[DFT-r2SCAN] monoclinic Ta3CS3 [P21/m, #11]: volume per atom = 16.2 Å^3/atom
[r2SCAN+rVV10] orthorhombic C2H3ClOS [Pnma, #62]: volume per atom = 13.5 Å^3/atom; vs observed: volume = 14.42 Å³/atom (150 K, diffraction)
[DFT-r2SCAN] monoclinic Sr2Mg2Ag [C2/c, #15]: volume per atom = 31.9 Å^3/atom
[DFT-r2SCAN] tetragonal La2RhIrB2N2 [P-4m2, #115]: volume per atom = 14.1 Å^3/atom